Computed values

Within DFT-PBE, M'-YTaO4 (space group P2/c) (+1.6% biaxial strain in the (001) plane) is found to have an a-axis lattice constant of 5.230 Å, a lattice constant b of 5.628 Å, a c-axis lattice parameter of 5.281 Å, a ρ_calc of 7.175 g/cm^3, a mean nearest-neighbor separation of 1.995 Å and a shortest center-to-vertex distance in the O coordination polyhedron of 1.893 Å. Measurements on YTaO4 (M' monoclinic, P2/c) find a density of 7.55 g/cm³ (lightly doped phosphor). Measurements on YTaO4 (P2/c) find a = 5.11, c = 5.292 Å (XRD, on the paper's own axes).
Rb2WO4 (space group C2/m) (+1.5% biaxial strain in the (001) plane) was studied in DFT-PBEsol, where its E_strain equals 1.229 meV/atom and its avg. in-plane stress (+ = tension) equals 0.798 GPa.
tetragonal K2TaSbO6 (space group P4/mmm) (uniaxial [110] strain of +3%, laterally clamped) was studied in DFT (r2SCAN), where its E_strain equals 11.60 meV/atom and its applied uniaxial stress (σ > 0 for tension) equals 9.984 GPa.
Within DFT-PBEsol, orthorhombic Cd3SSe2 (space group Imm2) is found to have a volume per atom of 27 A^3/atom.
SrCo4CrO7 (space group Cmc21) was studied in PBE+U, where its volume per atom equals 12 A^3/atom.
orthorhombic TaNbV2N4 (tantalum niobium vanadium nitride) (space group Pmm2) was studied in DFT-PBEsol, where its volume per atom equals 10 A^3/atom.
Within SevenNet-0 (machine-learned potential), rhombohedral RuNi intermetallic (space group R-3m) ((0001) plane strained biaxially by +2%) is found to have an E_strain of 14.18 meV/atom and an avg. in-plane stress (+ = tension) of 8.759 GPa.
Within hybrid DFT (HSE06), orthorhombic SnGeSe2 (space group Cmc21) (remark: doubtful: the step to a band edge, which was taken from another method's bands, may not hold here) is found to have a theoretical Eg (direct) of 0.439 eV.